First-principles data

SnGe5 in Cm, under 2 GPa pressure by r2SCAN → a 15.18 Å, cell parameter along the b axis 4.061 Å, c 9.723 Å, density 5.552 g/cc, mean nearest-neighbour distance 2.464 Å, shortest bond length from Ge to its first coordination sphere 2.412 Å
Ni4Pd3 in I4/mmm by PBEsol+DMFT → computed bandgap 0.0 eV
Pb2Lu2O5 in P4/mmm, on the lattice of Ba2Lu2O5 by HSE06 → conduction-band effective mass 0.30 m0
MgIn2SiO6 in R-3, on the lattice of MgY2SiO6 by r2SCAN → mean nearest-neighbour distance 1.892 Å, average In-site bond length (3 nearest neighbors) 2.105 Å
C3H5NTe2 in P-1 by HSE06+D3 → a 6.041 Å, cell parameter along the b axis 7.238 Å, c 8.612 Å, density 2.974 g/cc, mean nearest-neighbour distance 1.277 Å, shortest bond length from C to its first coordination sphere 1.089 Å
GeSi5 in P-3m1, +1% uniaxial strain along [0001] by r2SCAN → atomic volume 21 Å3/atom
Lu6TeSSe in Cm by HSE06 → computed bandgap 0.0 eV
Ga3Al2N2Sb3 in I-4m2 by PBEsol → E_form 0.0 eV atom⁻¹
Sr2AuAl in R3m by HSE06 → computed bandgap 0.0 eV
NaSc2SbO6 in R3 by HSE06 → computed Eg (direct) 5.404 eV
LuMn2Sn2 in I4/mmm, -1.5% biaxial strain in the (100) plane by HISS (remark: not the ground state) → computed bandgap 0.0 eV
Mn2RuGa in P4/mmm by SCAN → total magnetic moment per atom 0.0 μ_B/atom; vs observed: Mn2RuGa (C1b, F-43m): saturation moment per atom 0.1 μB (cubic film)
HfZrGe2O8 in C2/m by PBEsol → incompressibility 223 GPa
C8H26Al2N4 in P-1, biaxially strained by -1% in the (001) plane by HSE06+D3 → computed bandgap 5.0 eV
PdCoPt4 in Pmmm by r2SCAN → D(E) averaged from about 0.2 eV below to about 0.2 eV above EF 1.080 states/eV per atom, near-EF spin polarization -27.17 %, maximum local spin moment 2.189 Bohr magnetons
AgHg2GaSe2S2 in P1 by r2SCAN → conduction-band effective mass 0.05 m0
ErLi2Au3 in P4/mmm, in the LaLi2Au3 lattice by PBEsol → total magnetic moment per atom 0.4 μ_B/atom
KPH in P1, under uniaxial strain of +1.5% in the [100] direction by r2SCAN (remark: doubtful: this method may have relaxed the cell to another structure than the given one) → harmonic mean of the directional hole effective masses 2.061 m0, total energy per atom referenced to zero strain 0.234 meV per atom, uniaxial normal stress (compression negative) 0.252 GPa
C22H8NiO6S12 in P21/c by rVV10 (remark: without LO-TO splitting) → highest Γ-point phonon frequency 3158 1/cm
Ta2O5 in I4/mmm by TPSS → atomic volume 19 Å3/atom; vs observed: Ta2O5 (Pmmm): volume 12.73 Å³/atom (diffraction)
MoPtSe2Te2 in P-3m1 by rVV10 (remark: without LO-TO splitting) → highest Γ-point phonon frequency 228 1/cm
MnRh2In in P4/mmm, -2% biaxial strain in the (001) plane by HSE06 → D(E) averaged from about 0.2 eV below to about 0.2 eV above EF 0.189 states/eV per atom, near-EF spin polarization -12.52 %, maximum local spin moment 4.281 Bohr magnetons, total energy per atom referenced to zero strain 10.49 meV per atom, average in-plane normal stress (+ tensile, − compressive) -5.461 GPa
DyCuNiGe2 in I-4m2, under uniaxial strain of -4.5% in the [100] direction by MACE-MPA-0 (machine-learned potential) → atomic volume 16 Å3/atom
Zn2PtO4 in Imma, Imma ordering, 62% unlike pairs by PBEsol → E_form -0.7 eV atom⁻¹